With r2SCAN+rVV10, we obtain for Ti2AlO5 (Cmcm, #63) an E_form of -3.31 eV/atom.

With r2SCAN, we obtain for SnTi4C3 (P6_3/mmc, #194) an E_form of -0.91 eV/atom.

With r2SCAN+rVV10, we obtain for RbTiSe2 (R-3m) an E_form of -1.40 eV/atom.

Calculations on ScRh3Sn2 (P-3m1) with r2SCAN yield an E_form of -0.73 eV/atom.

Calculations on CaMg8Hg3Se12 (P1) with HSEsol yield an E_form of -1.17 eV/atom.

Calculations on BaPo (Fm-3m) with r2SCAN yield an E_form of -1.88 eV/atom.

Calculations on LiAsSe2 (Cc, #9) with r2SCAN+rVV10 yield an E_form of -0.64 eV/atom.

Calculations on cubic perovskite rubidium tantalate with r2SCAN yield an E_form of -2.84 eV/atom.

Calculations on VCuO3 (C2/c, #15) with r2SCAN yield an E_form of -1.89 eV/atom.

With r2SCAN+rVV10, we obtain for La2Sr2O5 (Cmce, #64) an E_form of -3.38 eV/atom.

With r2SCAN, we obtain for AgNb2Se4 (Pnma) an E_form of -0.85 eV/atom.

With r2SCAN, we obtain for titanium mononitride (P6_3/mmc, #194) (nonmagnetic calculation) an E_form of -1.91 eV/atom. Experiment gives TiN (Fm-3m) a formation enthalpy of -338.1 kJ/mol, or -1.752 eV/atom (298 K).

With HSE06+D3, we obtain for GaSb15Br48 (Cm) an E_form of -0.63 eV/atom.

Calculations on Sc5C2Cl9 (P-1) with r2SCAN yield an E_form of -1.98 eV/atom.

With r2SCAN+rVV10, we obtain for GaCd2CuTe4 (I-42m, #121) an E_form of -0.40 eV/atom.

Calculations on V16RuTi7O32 (I-42m, #121) with r2SCAN+U yield an E_form of -2.56 eV/atom.

With r2SCAN+rVV10, we obtain for InSr3O (Pm-3m, #221) an E_form of -1.50 eV/atom.

With r2SCAN, we obtain for PbBa2O3 (P2_1/c, #14) an E_form of -2.31 eV/atom.

With r2SCAN+rVV10, we obtain for In7AuHg16Ag8Se32 (P1, #1) an E_form of -0.31 eV/atom.

Calculations on Zr15CrO32 (P1, #1) with r2SCAN0 yield an E_form of -3.68 eV/atom.

With r2SCANh, we obtain for ordered CuMg14In0.5Al0.5O16 (Cmmm, #65) an E_form of -2.79 eV/atom.

With r2SCAN+D4, we obtain for Nb2BS MAX phase an E_form of -1.05 eV/atom.

With r2SCAN, we obtain for Th7Co3 (P63mc) an E_form of -0.14 eV/atom.

With r2SCAN, we obtain for HfGe (Fm-3m, #225) an E_form of -0.69 eV/atom.